compound & space group & system & functional & remark & highest zone-center phonon [cm⁻¹] & experiment \\
\hline
strontium yttrium scandium oxide (Sr$_4$YSc$_7$O$_{16}$) & Pm & pressure: 2 GPa & DFT-r2SCAN & without LO-TO splitting & 662 & - \\
CaF2-type PtAl$_2$ & - & +1.2% uniaxial deformation along [111] & DFT-r2SCAN & without LO-TO splitting & 295 & - \\
polar orthorhombic HfO$_2$ & Pca2$_1$ & pressure: 2.5 GPa & DFT-r2SCAN & without LO-TO splitting & 760 & HfO2 (P21/c) at ambient pressure: highest zone-centre phonon 773 cm⁻¹ (Raman scattering) \\
actinium aluminum fluoride (AcAlF$_6$) & R$\bar{3}$m & pressure: 8 GPa & DFT-PBEsol & without LO-TO splitting & 640 & - \\
AlBAs$_2$ & R3m & -2% uniaxial deformation along [1$\bar{1}$00] & DFT-PBEsol & doubtful: the smearing may have much effect on the result; without LO-TO splitting & 631 & - \\
copper indium scandium oxide (Cu$_2$InScO$_4$) & C2/m & - & DFT-PBEsol & without LO-TO splitting & 675 & - \\
yttrium scandium aluminum nitride (Y$_2$Sc$_2$AlN$_5$) & R3m & -2% uniaxial deformation along [1$\bar{1}$00] & PET-OMAD-S+D3(BJ) (machine-learned potential) & without LO-TO splitting & 674 & - \\
iron gallium telluride (FeGa$_2$Te$_4$) & P$\bar{4}$2m & - & PET-OMat-S (machine-learned potential) & not the ground state; without LO-TO splitting & 207 & - \\
Ca$_3$BBiO$_3$ & P6$_3$/mmc & - & MACE-MPA-0+D3(BJ) (machine-learned potential) & without LO-TO splitting & 1224 & - \\
In$_3$Ga$_4$P$_6$As & R3m & (0001)-plane biaxial strain: -3% & DFT-r2SCAN & without LO-TO splitting & 394 & - \\
Al$_4$NAs$_2$Bi & I$\bar{4}$ & - & DFT-HSE06 & without LO-TO splitting & 558 & - \\
ordered Si$_{0.1}$Ge$_{0.9}$ & I$\bar{4}$m2 & -1.6% uniaxial deformation along [110] & Tersoff (force field) & without LO-TO splitting & 434 & - \\
intermetallic CaAlNbIr$_2$ & I$\bar{4}$m2 & - & DFT-PBEsol & without LO-TO splitting & 331 & - \\
CdGeN2 & I-42d & - & DFT-PBEsol & without LO-TO splitting & 759 & - \\
intermetallic CdZr$_2$Al & P4/mmm & - & PET-OMAD-S (machine-learned potential) & without LO-TO splitting & 322 & - \\
Cu2CdSiSe4 & Pmn21 & +3% uniaxial strain along [010] & DFT-HSE06 & without LO-TO splitting & 424 & - \\
rhombohedral ZnIn2S4 & R3m & - & DFT (LDA) & without LO-TO splitting & 365 & - \\
intermetallic ScPtAgIn & F$\bar{4}$3m & - & BEEF-vdW & without LO-TO splitting & 194 & - \\
Heusler ZrPd$_2$Al & Fm$\bar{3}$m & - & HSE12 & without LO-TO splitting & 243 & - \\
sphalerite-type CdSe & - & (110)-plane biaxial strain: -1% & bond-order (force field) & without LO-TO splitting & 231 & unstrained CdSe (zincblende, F-43m): zone-centre TO phonon 169 cm⁻¹ (300 K) \\
Sr2AuO2Br & R-3m & - & DFT-r2SCAN & without LO-TO splitting & 595 & - \\
Zr$_4$C$_2$AsSe & P$\bar{6}$m2 & - & PET-MAD-S 1.6 (machine-learned potential) & without LO-TO splitting & 506 & - \\
BaScLiSSe$_2$ & Cmcm & (100)-plane biaxial strain: +1% & DFT-r2SCAN & without LO-TO splitting & 434 & - \\
francium rubidium hydride (Fr$_2$RbH$_3$) & I4/mmm & (100)-plane biaxial strain: -3% & DFT-r2SCAN & without LO-TO splitting & 694 & - \\
potassium lanthanum barium fluoride (KLaBaF$_6$) & P3 & - & DFT-r2SCAN & doubtful; without LO-TO splitting & 392 & - \\
indium scandium yttrium antimonide (InScY$_4$Sb$_6$) & Cm & - & DFT-PBEsol & without LO-TO splitting & 210 & - \\
calcium indium oxide (CaIn$_2$O$_4$) & Fd$\bar{3}$m & - & DFT-PBEsol & without LO-TO splitting & 581 & - \\
AuAg2Zn & P4/mmm & - & PET-OMat-S (machine-learned potential) & without LO-TO splitting & 161 & - \\
intermetallic ZnNi$_2$In & Pmm2 & constrained to the ZnPt$_2$In lattice & HSEsol & without LO-TO splitting & 165 & - \\
intermetallic V$_2$Mn & I4/mmm & (110)-plane biaxial strain: -1.5% & DFT-PBEsol & without LO-TO splitting & 371 & - \\
ordered HfS$_{0.5}$SeTe$_{0.5}$ & P3m1 & - & rev-vdW-DF2 & without LO-TO splitting & 293 & - \\
Sr$_4$NiPtCu$_2$P$_4$ & Imm2 & (001)-plane biaxial strain: +1% & MACE-MPA-0 (machine-learned potential) & without LO-TO splitting & 284 & - \\